According to GGA-PBEsol, rhombohedral intermetallic MnMo4 (R-3m) (remark: not the ground state) has a volume of 14.5 Å³/atom. According to PET-OMAD-S (machine-learned potential), tetragonal zircon BiVO4 (I41/amd) (+4.5% uniaxial strain along [001]) has a volume of 14.4 Å³/atom. Measurements on unstrained BiVO4 (I41/amd) find a volume of 14.63 Å³/atom (diffraction). At the GGA-PBEsol level, tetragonal intermetallic LaAu2ZnGa (I-4m2) shows a volume of 20.5 Å³/atom. At the PET-OMat-S (machine-learned potential) level, rhombohedral Ga7NAs6 (R3) shows a lowest optical phonon at the zone centre (negative if imaginary) of 79.55 cm⁻¹. According to GGA-PBEsol, monoclinic ordered InAl0.5Ga0.5NSb (Pm) (remark: without LO-TO splitting) has a top optical phonon of 821 cm-1. According to r²SCAN, monoclinic intermetallic TaVW2 (P2/m) has a mean distance from the V site to its 8 nearest neighbours of 2.723 Å. At the GGA-PBEsol level, tetragonal barium aluminum tantalum oxide Ba2AlTaO6 (P4/mmm) (remark: without LO-TO splitting) shows a top optical phonon of 707 cm-1. At the GGA-PBEsol level, K3Ta2BiO9 (P-3m1) (+0.75% biaxial strain in the (0001) plane) (remark: without LO-TO splitting) shows a top optical phonon of 856 cm-1. At the PBEsol+SOC level, trigonal Sb2AlP2As (P-3m1) shows a computed band gap of 0.00 eV. According to r²SCAN, rhombohedral In6NP4As (R3) (+2% biaxial strain in the (0001) plane, other dimensions held) has a mean distance to the nearest neighbour of 2.430 Å, a shortest distance from P to its first shell of neighbours of 2.541 Å and a longest distance from P to its first shell of neighbours of 2.614 Å. At the r²SCAN level, ZnZrO3 (R3c) (remark: without LO-TO splitting) shows a top optical phonon of 737 cm-1. According to r²SCAN, SrCaCuGa (R3m) has a volume of 30.8 Å³/atom.